Calculated properties

Q: What does HSE06@PBE give for Sn substituting for Al (4-fold site) in sillimanite (Al2SiO5) [Pnma] (1 in 8)?
A: The calculated largest gap near E<sub>F</sub> is 2.829 eV, the calculated gap between the highest occupied and lowest unoccupied levels is 1.372 eV, the total spin magnetic moment of the cell is 1 Bohr magnetons and the largest single-site spin moment (m<sub>max</sub>) is 0.224 Bohr magnetons.
In the lab, undoped Al2SiO5 (Pnma) shows a band gap of 9.1 eV (single crystal, XPS valence edge plus core-level electron energy loss onset).

Task: estimate the PET-OMat-S (machine-learned potential) result for Nb<sub>5</sub>CrGa<sub>2</sub> [P-4m2].
Answer: incompressibility 142 GPa

Task: estimate the r²SCAN result for a slab cut parallel to the (110) plane of PdNi (~9 Å thick ({100} of the parent cubic lattice), outermost Pd replaced by Ru).
Answer: calculated energy gap 0.00 eV

Q: What does RPBE give for a (100)-oriented surface of titanium monosilicide (TiSi) [Cmmm] (3.6 Å thick layer) (remark: doubtful: it includes the strain energy of another functional's geometry)?
A: The γ<sub>surf</sub> is 1.42 J/m^2.

Q: What does HSE06@PBE give for the (10-10) surface of wurtzite SiGe [P63mc] (6.8 Å film, hydrogen-capped)?
A: The CBM depth below vacuum is 3.22 eV.

Task: estimate the GGA-PBEsol result for a (11-20)-oriented surface of LaY [P-6m2] (9.0 Å thick layer).
Answer: electron work function 2.94 eV

Q: What does HSE give for an isolated sheet of Sc<sub>2</sub>Se<sub>2</sub>Te [R-3m] (thickness 1 layer)?
A: The IP is 6.25 eV.

Q: What does AM05 give for In substituting for Ti in ilmenite NiTiO3 [R-3] (1 in 8)?
A: The total spin magnetic moment of the cell is 15 Bohr magnetons and the largest single-site spin moment (m<sub>max</sub>) is 1.462 Bohr magnetons.

Q: What does PET-OMat-S (machine-learned potential) give for an As-for-Te substitution (As<sub>Te</sub>) (site 6 of 6) in ordered MoSe<sub>0.5</sub>Te<sub>1.5</sub> [P3m1] (site fraction 1/18) (remark: doubtful: it includes the strain energy of another functional's geometry)?
A: The substitution energy E<sub>sub</sub> is 0.53 eV.

Task: estimate the GGA-PBE result for Hf<sub>4</sub>Ta<sub>2</sub>In<sub>5</sub> [C2/c].
Answer: formation enthalpy -0.04 eV/atom

Task: estimate the LDA result for YScAlInN<sub>4</sub> [Pmm2] (remark: doubtful: the cell and its end members may not have kept one structure).
Answer: ΔE<sub>mix</sub> vs. Pmm2 YScIn<sub>2</sub>N<sub>4</sub> and Pmm2 YScAl<sub>2</sub>N<sub>4</sub> 93.47 meV per atom

Task: estimate the LDA result for Sb substituting for As in In2PAs [Pmn21] (1 in 8) (remark: doubtful: it includes the strain energy of another functional's geometry).
Answer: substitution energy E<sub>sub</sub> 0.43 eV

Task: estimate the TPSS result for an isolated sheet of hafnium diselenide (HfSe<sub>2</sub>).
Answer: IP 5.66 eV

Task: estimate the GGA-PBE result for a (100)-oriented surface of ScNi<sub>2</sub>Si<sub>2</sub> [I4/mmm] (5.7 Å thick layer).
Answer: electron work function 4.40 eV

Q: What does PET-OMAD-S+D3(BJ) (machine-learned potential) give for Ir<sub>2</sub>SbAsS<sub>2</sub> [P2<sub>1</sub>]?
A: The Hill-averaged shear modulus G<sub>H</sub> is 96.22 GPa, the E<sub>VRH</sub> is 242.9 GPa, the ν (Hill average) is 0.262, the longitudinal sound velocity v<sub>l</sub> (polycrystalline) is 5.286 km/s, the transverse wave speed c<sub>T</sub> in a polycrystalline solid is 3.002 km/s and the elastic-constant Debye temperature T<sub>D</sub> is 388.5 K.

Task: estimate the revPBE result for neutral C in an interstitial position (C<sub>i</sub>) in Ti<sub>3</sub>TaSi<sub>8</sub> [Cm] (simulation box of 24 atoms).
Answer: electronic density of states near the Fermi level (within about 0.4 eV) 0.382 states/eV per atom

Q: What does LDA (VWN) give for a (111)-oriented surface of L12 LiAl<sub>3</sub> (6.9 Å thick layer) (remark: doubtful)?
A: The electronic density of states near the Fermi level (within about 0.2 eV) is 0.550 states/eV per atom.

Task: estimate the GGA-PBE result for the (110) surface of Y2Sc2InN5 [I4mm] (9.4 Å film).
Answer: IP 3.16 eV

Q: What does GGA-PBE give for Cd<sub>2</sub>SnSiO<sub>6</sub> [R3] (remark: doubtful)?
A: The directionally averaged hole effective mass (harmonic mean) is 1.465 m₀.

Task: estimate the GGA-PBE result for a W-for-Sb substitution (W<sub>Sb</sub>) in TaSbO<sub>5</sub> [Amm2] (site fraction 1/4) (remark: doubtful).
Answer: substitution energy E<sub>sub</sub> -3.17 eV

Task: estimate the PW91 result for a (11-20)-oriented surface of C<sub>2</sub>Si [P3m1] (4.4 Å thick layer).
Answer: electron work function 4.99 eV

Q: What does MACE-MPA-0 (machine-learned potential) give for a (0001)-oriented surface of tin dioxide (SnO<sub>2</sub>) [P3<sub>2</sub>21] (8.5 Å thick layer)?
A: The γ<sub>surf</sub> is 0.30 J/m^2.

Q: What does HSE give for a (11-20)-oriented surface of ordered Mg<sub>0.5</sub>Cd<sub>0.5</sub>Te [R3m] (9.3 Å thick layer)?
A: The calculated E<sub>g</sub> (direct) is 2.631 eV.

Q: What does LDA give for NaCl-type aluminum arsenide?
A: The incompressibility is 92 GPa.
In the lab, AlAs (F-43m) shows a bulk modulus of 77.2 GPa.

Task: estimate the RPBE result for a (100)-oriented surface of ThCr2Si2-type LaPd<sub>2</sub>As<sub>2</sub> (6.4 Å thick layer) (remark: doubtful: it includes the strain energy of another functional's geometry).
Answer: γ<sub>surf</sub> 0.81 J/m^2

Task: estimate the GGA-PBEsol result for a (010)-oriented surface of BaNCSCl [P2<sub>1</sub>/m] (9.1 Å thick layer).
Answer: mean distance to the closest neighbouring atom 1.951 angstrom, separation of the film's two opposite outermost atomic planes 7.579 angstrom and minimum distance between any two atoms 1.184 angstrom

Q: What does GGA-PBEsol give for a neutral Cd vacancy (next to 1 S and 3 Se) in Cd2SSe [P3m1] (32-atom cell) (remark: doubtful)?
A: The calculated largest gap near E<sub>F</sub> is 0.828 eV.

Task: estimate the r²SCAN+D3(BJ) result for an isolated sheet of 4H-gallium selenide (layer count 4) (remark: doubtful).
Answer: conduction-band effective mass 0.15 m₀

Task: estimate the GGA-PBE result for a Ga-for-Si substitution (Ga<sub>Si</sub>) (site 1 of 3) in ordered W<sub>0.75</sub>Mo<sub>0.25</sub>Si<sub>2</sub> [C2/m] (site fraction 1/24).
Answer: substitution energy E<sub>sub</sub> 0.58 eV

Task: estimate the GGA-PBEsol result for a (010)-oriented surface of GST (Ge<sub>2</sub>Sb<sub>2</sub>Te<sub>5</sub>) [Cm] (12.0 Å thick layer).
Answer: γ<sub>surf</sub> 0.21 J/m^2

Task: estimate the PBE0@PBE result for a (001)-oriented surface of B1 lead selenide (15.4 Å thick layer).
Answer: CBM depth below vacuum 3.33 eV
Experimentally, PbSe (Fm-3m) has an electron affinity of 4.2 eV.

Q: What does GGA-PBEsol give for MgCd<sub>2</sub>Zn<sub>3</sub>O<sub>6</sub> [R3]?
A: The directionally averaged hole effective mass (harmonic mean) is 0.407 m₀, the Hill-averaged shear modulus G<sub>H</sub> is 30.37 GPa, the E<sub>VRH</sub> is 83.97 GPa, the Γ-point frequency of the computational cell's topmost phonon branch is 561.0 cm^-1, the ΔE<sub>mix</sub> vs. P3m1 MgZnO<sub>2</sub> and P3m1 CdZnO<sub>2</sub> is -3.089 meV per atom and the ν (Hill average) is 0.383.